Computed values

formula & space group & case & functional & remark & result & experiment \\
\hline
strontium cobalt germanide Sr$_2$CoGe & R3m & -2% uniaxial strain along [0001] & HSE & - & volume 30.2 Å³/atom & - \\
Cs2Li4UO6 & P-3m1 & - & GAM & - & volume 15.7 Å³/atom & - \\
intermetallic Ni$_5$Ga$_3$ & Cmmm & - & GGA-PBEsol & - & volume 11.4 Å³/atom & volume 11.92 Å³/atom (diffraction) \\
C$_{18}$H$_{10}$Cl$_2$O$_2$Te$_2$ & P-1 & - & MACE-MPA-0+D3(BJ) (machine-learned potential) & - & volume 12.6 Å³/atom & - \\
intermetallic Ta$_6$FeBi$_2$ & P-62m & - & HSE & - & energy of formation 0.35 eV/atom & - \\
SrSi2 & P4332 & - & WC & - & volume 23.1 Å³/atom & volume 23.04 Å³/atom (diffraction) \\
ε-niobium(III) nitride & - & at 1.5 GPa & TM & - & volume 10.7 Å³/atom & NbN (Fm-3m) at ambient pressure: volume 10.47 Å³/atom (diffraction) \\
TlMoOCl$_4$ & C2 & +3% uniaxial strain along [001], other dimensions held & HSE & - & calculated band gap 1.78 eV & - \\
intermetallic NaNi$_2$Ga & P6$_3$/mmc & - & GGA-PBEsol & - & density of states within about 0.2 eV of the Fermi level 0.603 states/eV per atom; shear modulus (Hill average) 25.83 GPa; Young's modulus (Hill average) 65.53 GPa; elastic constant C11 183.1 GPa; elastic constant C12 70.56 GPa; elastic constant C13 -1.77 GPa & - \\
gallium aluminum arsenide GaAlAs$_2$ & P6$_3$mc & - & HSE06+D3(BJ) & doubtful & density of states within about 0.2 eV of the Fermi level 0.037 states/eV per atom & - \\
Pt$_3$Ti$_3$Ge$_2$Si & Imm2 & +1.6% biaxial strain in the (001) plane & r²SCAN & - & hole mass (harmonic mean over directions) 0.651 m_e; energy relative to the unstrained cell 5.504 meV/atom; mean in-plane stress, positive in tension 3.258 GPa & - \\
TaF$_3$Br & C2/m & - & r2SCAN+D3(BJ) & - & shear modulus (Hill average) 8.85 GPa; Young's modulus (Hill average) 22.60 GPa; Poisson's ratio (Hill average) 0.278 & - \\
Al$_3$GaP$_2$Sb$_2$ & Amm2 & -1% uniaxial strain along [001] & HSE & - & mean electron mass 0.20 m_e & - \\
TiSnSSe$_3$ & Pm & - & TM & - & density of states within about 0.2 eV of the Fermi level 0.253 states/eV per atom & - \\
intermetallic Ba$_5$SrLa$_2$In$_8$ & I4/mmm & +2% biaxial strain in the (100) plane & SG4 & - & density of states within about 0.4 eV of the Fermi level 0.754 states/eV per atom & - \\
CuCl$_2$ (copper dichloride) & - & nanosheet, -2.4% uniaxial strain in its plane, at right angles to a shortest lattice vector & LDA & - & net moment 0.00 μB/atom & - \\